[SevenNet-0+D3(BJ) (machine-learned potential)] zinc tin trioxide (ZnSnO3) (R32), neutral Zn antisite on the Sn site (ZnSn), 40 atoms per supercell, pure elements as reference: E_f = 3.68 eV
[DFT-r2SCAN] stage-2 LiC12, nanosheet, number of layers: 1 (remark: doubtful: it includes the strain energy of another functional's geometry): formation energy = -0.11 eV atom⁻¹
[RPBE] Pt4TeS3Se4, nanosheet (remark: doubtful): E_vac − E_CBM = 4.13 eV
[DFT-PBEsol] Fe2Co3ZnO8 (Imm2): formation energy = -1.24 eV atom⁻¹
[DFT (LDA)] GeSb2Te4 (R3m): cell volume per atom = 29.4 Å3/atom
[MACE-MPA-0+D3(BJ) (machine-learned potential)] In3Al3P3Sb2As (P31m): formation energy = -0.17 eV atom⁻¹
[DFT-PBE] CrB-type strontium monosilicide(001) slab, film thickness 10.1 Å: average nearest-neighbour interatomic distance = 2.836 Å, height difference between the highest and lowest nuclei in the film = 8.680 Å, min. internuclear distance = 2.398 Å
[DFT-r2SCAN] SrB6 (Pm-3m), La substituting for Sr, 1 in 8: lattice parameter a = 4.184 Å, ⟨d⟩ from the doped site to its 24 NNs = 3.073 Å, ΔV/V (per-atom volumes) = -0.490 %
[DFT-PBEsol] Li2Sr2CTe(100) slab (Pmn2_1), film thickness 8.2 Å: average nearest-neighbour interatomic distance = 2.415 Å, height difference between the highest and lowest nuclei in the film = 7.915 Å, min. internuclear distance = 2.048 Å
[AM05] Cs2O (R-3m), (11-20) surface, 6.4 Å film: calculated direct band gap = 1.067 eV [experiment: bulk Cs2O (R-3m): smallest direct gap = 2.2 eV (powder, 4.2 K, optical absorption)]
[DFT-PBEsol] LiCuIn2Se4 (I-4), Ti substituting for In (site 1 of 2), 25% Ti: cell spin magnetic moment = 0.958 Bohr magnetons, highest spin magnetic moment among all atomic sites = 0.629 Bohr magnetons
[DFT-PBE] SnSi2CGe2 (Cm): formation energy = 0.30 eV atom⁻¹